Simulation summary

| Compound | Space group | measured | Functional | Bulk elastic modulus [GPa] |
|---|---|---|---|---|
| InSbO2S2 | Cmmm | - | PET-MAD-S 1.6 (machine-learned potential) | 89 |
| zinc-blende GaN | - | GaN (P63mc): bulk modulus 202.4 GPa (experimental value quoted from Tsuchiya et al.) | DFT (LDA) | 202 |
| trigonal IrRuNiAl$_{3}$ intermetallic | P3m1 | - | MACE-MPA-0 (machine-learned potential) | 208 |
| hexagonal barium silicide (BaSi$_{2}$) | P6/mmm | BaSi2 (Pnma): bulk modulus 27.9 GPa | DFT (PBEsol) | 57 |